First-principles data

According to HSE06 hybrid DFT, a neutral potassium vacancy (V$_{K}$) (6-fold site) in K$_3$Cu$_2$O$_4$ in #63 (supercell size: 36 atoms) (remark: doubtful) has a calculated widest DOS gap near the Fermi level E$_F$ of 1.913 eV.
At the HSE06 hybrid DFT level, BGO (BGO) shows a calculated widest DOS gap near the Fermi level E$_F$ of 4.958 eV and a calculated gap between the highest occupied and lowest unoccupied levels of 4.958 eV. In experiments on Bi4Ge3O12 (I-43d), the band gap is 4.1 eV (eulytite, 298 K, approximate value).
At the HSE06 hybrid DFT level, a nitrogen dopant on an oxygen site (N$_{O}$) in BeCdO$_2$ in #122 (12.5% N substitution) shows a calculated widest DOS gap near the Fermi level E$_F$ of 1.792 eV, a calculated gap between the highest occupied and lowest unoccupied levels of 1.792 eV, a total magnetic moment per cell of 1 μB and a highest spin magnetic moment among all atomic sites of 0.558 μB.
According to HSE06 hybrid DFT, a neutral selenium vacancy (V$_{Se}$) (site 2 of 5) in K$_2$Y$_4$Cu$_4$Se$_9$ in #12 (supercell size: 38 atoms) has a calculated widest DOS gap near the Fermi level E$_F$ of 1.599 eV and a calculated gap between the highest occupied and lowest unoccupied levels of 1.599 eV.
According to HSE06 hybrid DFT, a nitrogen dopant on an oxygen site (N$_{O}$) (site 3 of 4) in strontium tetraborate in #31 (1 out of 28) has a calculated widest DOS gap near the Fermi level E$_F$ of 5.262 eV, a calculated gap between the highest occupied and lowest unoccupied levels of 3.084 eV, a total magnetic moment per cell of 1 μB and a highest spin magnetic moment among all atomic sites of 0.506 μB. When undoped SrB4O7 (orthorhombic Pmn21) is measured, the optical gap is 10.33 eV (optical absorption edge).
According to PBEsol+U, a neutral native oxygen interstitial (O$_{i}$) in BaCrSeO$_6$ in #5 (supercell size: 27 atoms) has a calculated widest DOS gap near the Fermi level E$_F$ of 1.016 eV and a calculated gap between the highest occupied and lowest unoccupied levels of 1.016 eV.
According to DFT-LDA, a tellurium dopant on a sulfur site (Te$_{S}$) (5-fold site) in RbAlS$_2$ in #40 (1 out of 16) has a calculated widest DOS gap near the Fermi level E$_F$ of 2.556 eV and a calculated gap between the highest occupied and lowest unoccupied levels of 2.556 eV.
At the DSH level, caesium hexafluorotitanate in #225 shows a calculated widest DOS gap near the Fermi level E$_F$ of 11.79 eV and a calculated gap between the highest occupied and lowest unoccupied levels of 11.79 eV.
At the evGW@r2SCAN level, BaZrO3 in I4/mcm shows a calculated widest DOS gap near the Fermi level E$_F$ of 4.838 eV and a calculated gap between the highest occupied and lowest unoccupied levels of 4.838 eV. Measurements on BaZrO3 (cubic perovskite, Pm-3m) find a band gap of 5.33 eV.
At the DFT (PBEsol) level, Sc$_2$MnTeO$_8$ in #65 shows a calculated widest DOS gap near the Fermi level E$_F$ of 0.443 eV and a calculated gap between the highest occupied and lowest unoccupied levels of 0.443 eV.
At the r2SCAN+D3(BJ)-ATM level, a neutral P vacancy in Ba2AuP in R-3m (28-atom cell) (remark: doubtful: the moment doesn't fit the electron count, so bands are partly filled on this k-mesh) shows a calculated widest DOS gap near the Fermi level E$_F$ of 0.374 eV and a calculated gap between the highest occupied and lowest unoccupied levels of 0.000 eV.
At the DFT (PBEsol) level, Rb3Li2I5 in Immm shows a calculated widest DOS gap near the Fermi level E$_F$ of 3.543 eV and a calculated gap between the highest occupied and lowest unoccupied levels of 3.543 eV.